{"compound": "ordered Sr0.5Ca0.5O2", "space_group": "#5", "method": "r2SCAN", "shear modulus [GPa]": 45, "elastic modulus [GPa]": 116}
{"compound": "GdIn31O48", "space_group": "#148", "method": "r2SCAN", "shear modulus [GPa]": 63, "elastic modulus [GPa]": 169}
{"compound": "SrCaLaBiO6", "space_group": "#7", "method": "r2SCAN", "calculated energy band gap [eV]": 2.9}
{"compound": "TiTaNbC3", "space_group": "#44", "system": "hydrogen interstitial", "method": "r2SCAN", "change in total magnetic moment of the cell on adding one H atom [Bohr magnetons]": 0.00}
{"compound": "CrNb2Mo2O14", "space_group": "#8", "method": "r2SCAN+rVV10", "shear modulus [GPa]": 48, "elastic modulus [GPa]": 119}
{"compound": "MgNiIn2", "space_group": "#63", "method": "r2SCAN", "bulk modulus K [GPa]": 77}
{"compound": "Cu4Ga3AlTe8", "space_group": "#5", "system": "hydrogen interstitial", "method": "the study of a defect (r2SCAN+rVV10, against HSE06's band edges)", "formation energy of the defect with the Fermi level at mid-gap, under growth conditions that favour it [eV]": 1.81}
{"compound": "CsThRu4As4", "space_group": "#123", "method": "r2SCAN", "average volume per atom [Å³/atom]": 22}
{"compound": "CsCrSe", "space_group": "#129", "method": "r2SCAN+rVV10", "net magnetization [Bohr magnetons per atom]": 0.0}
{"compound": "Pd2RhTe2Se", "space_group": "#62", "system": "(112) facet", "method": "PBEsol", "remark": "perhaps lowered by a distortion", "E_surf [J m⁻²]": 0.6}
{"compound": "LiAgMg3Ge2S8", "space_group": "#81", "method": "r2SCAN", "formation energy [eV per atom]": -1.0}
{"compound": "scheelite-type CaMoO4", "space_group": "I41/a", "method": "r2SCAN", "calculated minimum direct band gap [eV]": 3.80, "lab value": "band gap 3.79 eV (tetragonal scheelite, powder, UV-vis diffuse reflectance)"}
{"compound": "Ca3Ga2P4", "space_group": "#58", "method": "HSE06", "calculated minimum direct band gap [eV]": 1.32, "calculated energy gap including spin-orbit interaction [eV]": 1.31}
{"compound": "VPt8", "space_group": "#139", "method": "r2SCAN", "calculated energy band gap [eV]": 0.0}
{"compound": "KYPt4", "space_group": "R-3m", "method": "r2SCAN", "formation energy [eV per atom]": -0.8}
{"compound": "Ba2Y2Ni4Ir3", "space_group": "#12", "system": "(001) facet, without spin polarization", "method": "r2SCAN", "WF [eV]": 2.1}
{"compound": "Na2Hf3N4", "space_group": "#166", "method": "PBEsol", "formation energy [eV per atom]": -1.4}
{"compound": "ordered In0.5Ga0.5Te", "space_group": "#58", "method": "HSE06", "net magnetization [Bohr magnetons per atom]": 0.0}
{"compound": "Be2GaGeSiN5", "space_group": "#21", "method": "r2SCAN", "clamped-ion permittivity ε∞ computed with the r2SCAN functional": 4.75}
{"compound": "NaLiBe3O4", "space_group": "#88", "method": "r2SCAN", "clamped-ion permittivity ε∞ computed with the r2SCAN functional": 2.76}
{"compound": "NaBiSiO5", "space_group": "#15", "system": "(20-1) facet", "method": "r2SCAN", "E_surf [J m⁻²]": 0.7}
{"compound": "vanadium(V) oxide", "space_group": "#87", "method": "r2SCAN+D4", "density [g/cm^3]": 2.59, "ΔE vs. competing phases [meV atom⁻¹]": 53, "lab value": "V2O5 (Pmmn): density 3.357 g/cm³"}
{"compound": "Ti2AlSi3", "space_group": "#38", "system": "(113) facet", "method": "r2SCAN", "hydrogen adsorption energy calculated with the r²SCAN functional [eV]": -0.45, "nitrogen adsorption energy calculated with the r²SCAN functional [eV]": -1.61, "r²SCAN adsorption energy difference ΔE_H* − ΔE_N* [eV]": 1.16}
{"compound": "Ca12Si3O16(OH)4", "space_group": "#18", "method": "HSE06", "calculated energy band gap [eV]": 5.7}
{"compound": "Ga2SiO4F2", "space_group": "#62", "method": "r2SCAN", "calculated energy band gap [eV]": 4.9}
{"compound": "Rh3GaAs2", "space_group": "#62", "method": "r2SCAN+rVV10", "density [g/cm^3]": 9.64, "ΔE vs. competing phases [meV atom⁻¹]": -3, "energy of cohesion [eV per atom]": 5.05, "DOS at the Fermi level [per eV per atom]": 0.25}
{"compound": "stannous tungstate", "space_group": "#52", "method": "r2SCAN", "formation energy [eV per atom]": -2.0, "lab value": "SnWO4 (phase not stated): formation enthalpy -1163 kJ/mol (298 K)"}
{"compound": "Rb2Sr2GeNb2O10", "space_group": "I4/mmm", "method": "r2SCAN", "bulk modulus K [GPa]": 102}
{"compound": "Nb4CoGa", "space_group": "Pm", "method": "r2SCAN", "density [g/cm^3]": 8.58, "ΔE vs. competing phases [meV atom⁻¹]": 33, "energy of cohesion [eV per atom]": 5.75, "DOS at the Fermi level [per eV per atom]": 0.78}
{"compound": "Mo3TeS5", "space_group": "#36", "system": "hydrogen interstitial", "method": "the study of a defect (r2SCAN+rVV10, against HSE06's band edges)", "formation energy of the defect with the Fermi level at mid-gap, under growth conditions that favour it [eV]": 1.76}
{"compound": "zinc-blende scandium phosphide", "method": "r2SCAN+rVV10", "density [g/cm^3]": 2.45, "energy of cohesion [eV per atom]": 5.01, "lab value": "ScP (Fm-3m): cohesive energy 1062 kJ/mol (heats of formation); ScP (NaCl type, Fm-3m): density 3.365 g/cm³ (powder, x-ray density)"}
{"compound": "Pd7Sc2Nb12Mo8Se8S32", "space_group": "#160", "system": "(0001) facet", "method": "BEEF-vdW, on RPBE's structures", "ΔE_ads of O* (DFT, BEEF-vdW) [eV]": 1.76}